{"compound": "tetragonal ordered ZnHf0.5Zr0.5O3", "space_group": "P4/mmm", "method": "DFT-PBE", "energy of formation [eV per atom]": -1.91}
{"compound": "trigonal ordered WS0.5Se0.5Te", "space_group": "P3m1", "method": "GLLB-SC", "remark": "doubtful", "mean electron mass [electron masses]": 0.57}
{"compound": "trigonal ordered ZnS0.5Se0.5", "space_group": "P3m1", "system": "+2% biaxial strain in the (11-20) plane", "method": "DFT-PBEsol", "volume [Å³ per atom]": 21.2}
{"compound": "orthorhombic V-Sn compound VSn2", "space_group": "Fddd", "system": "+0.8% uniaxial strain along [010]", "method": "DFT-PBEsol", "lattice constant a [Å]": 5.431, "lattice constant b [Å]": 9.429, "lattice constant c [Å]": 18.48, "density [g/cm³]": 8.097, "mean distance to the nearest neighbour [Å]": 2.764, "shortest distance from Sn to its first shell of neighbours [Å]": 2.758, "experiment": "VSn2 (Fddd): a = 5.485, b = 9.488, c = 18.667 Å (diffraction, on the paper's own axes)"}
{"compound": "AlIn4GaTe3Se3", "system": "freestanding sheet, -0.75% biaxial strain in its plane", "method": "DFT-PBE", "remark": "doubtful", "ionization potential [eV]": 5.48}
{"compound": "rhombohedral indium tungsten oxide In6WO12", "space_group": "R-3", "system": "+4.5% biaxial strain in the (0001) plane", "method": "DFT-PBEsol", "calculated band gap [eV]": 1.76}
{"compound": "MnP-type NiSi", "space_group": "Pnma", "system": "+1.2% biaxial strain in the (001) plane", "method": "DFT-PBEsol", "longest distance from Ni to its first shell of neighbours [Å]": 2.682, "strain normal to the (001) plane [%]": -1.213}
{"compound": "trigonal PtOSe", "space_group": "P3m1", "method": "rev-vdW-DF2", "energy of formation [eV per atom]": -0.38}